Calculated properties

We ran r2SCAN meta-GGA on AlGa$_{3}$Ir$_{2}$Sc$_{2}$ (space group Cm) and found that its optical absorption per unit volume of a small spherical particle in water between 400 and 700 nm is 18 μm²/μm³ and its optical absorption per unit volume of a small spherical particle in water between 700 and 1350 nm is 5.4 μm²/μm³.

We ran r2SCAN+rVV10 on C$_{14}$H$_{9}$IN$_{2}$ (space group P$\bar{1}$) and found that its bulk/shear modulus ratio is 2.92, its speed of longitudinal sound waves is 3.11 km s⁻¹, its transverse wave speed c$_{T}$ is 1.51 km s⁻¹, its mean sound velocity v$_{m}$ is 1.69 km s⁻¹, its Θ$_{D}$ is 226 K and its minimal lattice thermal conductivity (k$_{min}$) is 0.68 W/m-K.

When Ag$_{3}$LiCl$_{6}$ (space group Cmmm) is calculated with r2SCAN meta-GGA, the reflection dip wavelength λ$_{dip}$ is 740 nm and the reflectance at the local minimum of the reflection spectrum is 15 %.

We ran r2SCAN meta-GGA on YHfCu2Sn2 (space group P-3m1) and found that its N(E$_{F}$) is 0.32 per eV per atom.

We ran r2SCAN meta-GGA on CrVGeC (space group P$\bar{3}$m1) (remark: With all its spins parallel, the crystal lies 72 meV per spin above this order in r2SCAN, which is far more than in the model. So its spins don't follow the model, and none of these values can be relied on) and found that its average spin moment per Cr atom including induced moments is 2.32 μB.

We ran r2SCAN meta-GGA on V2CrFe (space group Fm-3m) and found that its ε$_{2}$ at 0.5 eV excluding the intraband (Drude) term is 61, its ε$_{2}$ at 0.75 eV excluding the intraband (Drude) term is 49, its ε$_{2}$ at 1 eV excluding the intraband (Drude) term is 47, its ε$_{2}$ at 1.25 eV excluding the intraband (Drude) term is 31, its ε$_{2}$ at 1.5 eV excluding the intraband (Drude) term is 27 and its ε$_{2}$ at 2 eV excluding the intraband (Drude) term is 25.

Experiment gives Ru2BiBa3O9 (C2/c) a volume of 15.02 Å³/atom (293 K, diffraction). When Ru$_{2}$BiBa$_{3}$O$_{9}$ (space group P$\bar{3}$m1) is calculated with r2SCAN meta-GGA, the cell volume per atom is 14 Å³ per atom.

We ran r2SCAN meta-GGA on Mo$_{5}$Ta$_{6}$Si (space group Immm) and found that its reflectivity for light of wavelength 450 nm is 54 %, its reflectivity for light of wavelength 550 nm is 56 %, its reflectivity for light of wavelength 633 nm is 59 % and its reflectivity for light of wavelength 650 nm is 60 %.